- Ni-Co compound Ni7Co (#166): SevenNet-0 (machine-learned potential) (remark: without LO-TO splitting) highest zone-center phonon frequency 272 cm-1
- InAl3Sb2As2 (#160), under biaxial strain of -2.25% in the (0001) plane, other dimensions fixed: MACE-MPA-0 (machine-learned potential) energy relative to the unstrained cell 11.23 meV/atom, mean in-plane stress, positive in tension -3.049 GPa
- monoclinic Ba2BiTaO6, -3% [010] uniaxial strain: HSE calculated band gap 3.31 eV; vs expt.: Ba2BiTaO6 (R-3): band gap 3.2 eV (film, 40 nm, optical absorption)
- AlB2-type tantalum diboride (#191): r²SCAN elastic Debye temperature 649.4 K; vs expt.: Debye temperature 545 K